DFT results

## Ag2 Br1 Cl1 in P$\bar{4}$m2
r2SCAN meta-GGA results
ε$_{∞}$ (isotropic average): 3.763
directionally averaged long-wavelength refractive index: 1.940

## Cd2 Mg1 Te3 in P3m1
MACE-MPA-0 (machine-learned potential) results
heat of formation: -0.62 eV per atom

## Ge4 Ni1 Ru1(11$\bar{2}$0) surface in R$\bar{3}$m, 6.1 Å thick
DFT (PBE) results
work function Φ: 4.50 eV

## Ba2 Hf1 O6 Zr1 in P4/mmm, sodium incorporated on the barium sublattice (NaBa), 1 of 6 replaced
PW91 results
remark: doubtful: it includes the strain energy of another functional's geometry
substitution energy E$_{sub}$: 4.82 eV

## monoclinic lithium metaborate(010) surface, 8.7 Å thick
r2SCAN meta-GGA results
calculated energy band gap: 6.00 eV
observed: bulk LiBO2 (P21/c): optical gap 7.56 eV (vacuum-UV transmission cutoff)

## S3 Se1 Zn4 in P3m1, neutral zinc vacancy (VZn) (site 4 of 4), simulation box of 32 atoms
DFT (PBEsol) results
remark: doubtful: the moment doesn't fit the electron count, so bands are partly filled on this k-mesh
calculated largest spacing between adjacent energy levels near the Fermi level: 1.612 eV
calculated energy separation between the highest filled and lowest empty states: 0.000 eV

## PbCl2-type barium dibromide, neutral barium vacancy (VBa), 24-atom supercell, Br-rich conditions
r2SCAN meta-GGA results
E$_{form}$: 0.69 eV

## 1T-hafnium disulphide in P$\bar{3}$m1, iodine incorporated on the sulfur sublattice (IS), (0001)-oriented, in-plane biaxial strain of +1.6%, 1 of 18 sites doped
PBE+D3(BJ) results
substitution energy E$_{sub}$: 0.83 eV

## Cd1 Pd5 Se1 in P4/mmm, cobalt incorporated on the cadmium sublattice (CoCd), 1 of 4 replaced
DFT (PBE) results
electronic DOS in a window of about ±0.4 eV centered on the Fermi energy: 0.565 states/eV per atom
degree of spin polarisation around E$_{F}$: -28.55 %
total spin magnetic moment of the cell: 3.108 μB
largest single-site spin moment (m$_{max}$): 2.265 μB

## Hf2ZrS4Te2, neutral Hf vacancy in a sheet, 36-atom cell
r2SCAN meta-GGA results
calculated largest spacing between adjacent energy levels near the Fermi level: 0.956 eV
calculated energy separation between the highest filled and lowest empty states: 0.141 eV

## B1 In1 P1 Sb1 in P3m1
DFT (PBEsol) results
heat of formation: 0.15 eV per atom

## As1 Si1 Ta1 in P4/nmm, neutral interstitial oxygen atom ($\mathrm{O_{i}}$), simulation box of 24 atoms
DFT (PBEsol) results
electronic DOS in a window of about ±0.4 eV centered on the Fermi energy: 0.258 states/eV per atom

## Ba2 C1 Li2 S1 in P$\bar{6}$m2, neutral carbon vacancy (VC), simulation box of 24 atoms
WC results
remark: doubtful: the moment doesn't fit the electron count, so bands are partly filled on this k-mesh
total spin magnetic moment of the cell: 1.417 μB
largest single-site spin moment (m$_{max}$): 0.039 μB

## Cd1 Mg2(001) surface in Cmcm, 5.0 Å thick
DFT (PBE) results
electronic DOS in a window of about ±0.2 eV centered on the Fermi energy: 0.409 states/eV per atom

## Cd4 Hg1 S5(11$\bar{2}$0) surface in R3m, 8.3 Å thick
DFT (PBEsol) results
ionization energy: 5.88 eV

## Ga3 P1 Sb2 in I$\bar{4}$m2
DFT (PBE) results
lattice parameter along the a axis: 4.232 angstrom
lattice parameter c: 17.92 angstrom
D$_{calc}$: 5.006 g/cm^3
mean nearest-neighbour (NN) spacing: 2.563 angstrom
closest atom–atom distance: 2.478 angstrom

## H3 Li1 Mg1(11$\bar{2}$0) surface in R3c, 7.4 Å thick
HSE06 hybrid DFT results
EA: 2.10 eV

## Mo3 W1(110) surface in P4/mmm, 8.9 Å thick
EAM (force field) results
surface energy γ: 2.28 J/m^2

## C1 Ge3 Si4 in P$\bar{4}$3m, neutral silicon vacancy (VSi), simulation box of 32 atoms
DFT-LDA results
greatest distance moved by any host atom: 0.408 angstrom

## indium(II) telluride-II(110) surface, 11.1 Å thick
DFT (PBE) results
surface energy γ: 0.31 J/m^2

## HfZrSn2O8 in I-4
MACE-MPA-0 (machine-learned potential) results
maximum zone-centre vibrational frequency of the computational cell: 693.1 cm^-1

## wurtzite boron nitride, neutral native boron interstitial ($\mathrm{B_{i}}$), 48-atom supercell, N-rich conditions
DFT (PBE) results
remark: doubtful: the cell isn't fully relaxed
E$_{form}$: 13.94 eV

## Mg1 N6 Si3 Zn2 in Cm
PBE+D3(BJ) results
mean nearest-neighbour (NN) distance of zinc for a coordination number of 4: 1.988 angstrom
mean nearest-neighbour (NN) distance of magnesium for a coordination number of 4: 1.986 angstrom

## nickel monoboride in Cmcm
DFT (PBE) results
heat of formation: -0.23 eV per atom
observed: formation enthalpy -46 kJ/mol (quoted from thermochemical reference data)

## Al4 Ti1(11$\bar{2}$0) surface in R$\bar{3}$m, 4.4 Å thick
DFT (PBE) results
electronic DOS in a window of about ±0.2 eV centered on the Fermi energy: 0.724 states/eV per atom

## Ge3 Si8 Sn1 in P1
PET-OMat-S (machine-learned potential) results
incompressibility: 74 GPa

## C1 N1 Ti1 W1 in P3m1
DFT-LDA results
electronic DOS in a window of about ±0.4 eV centered on the Fermi energy: 0.493 states/eV per atom
largest single-site spin moment (m$_{max}$): 0.000 μB

## C1 N2 Nb2 V1 in I4/mmm
DFT (PBEsol) results
softest optical mode frequency at q = 0 (negative if unstable): 125.0 cm^-1

## Ni1 Pt3 Si4 in Pm, neutral native nickel interstitial ($\mathrm{Ni_{i}}$), 32-atom supercell, elemental reference states
MACE-MPA-0 (machine-learned potential) results
E$_{form}$: 0.42 eV

## zinc-blende magnesium selenide(110) surface in F$\bar{4}$3m, 12.6 Å thick
rSCAN results
surface energy γ: 0.53 J/m^2

## potassium chromium disulfide(11$\bar{2}$0) surface in R$\bar{3}$m, 5.4 Å thick
DFT (PBEsol) results
work function Φ: 3.22 eV

## Ti3NbCN3 in R3m, O substituting for N (site 2 of 3), 8.33% O
DFT (PBEsol) results
electronic DOS in a window of about ±0.4 eV centered on the Fermi energy: 0.401 states/eV per atom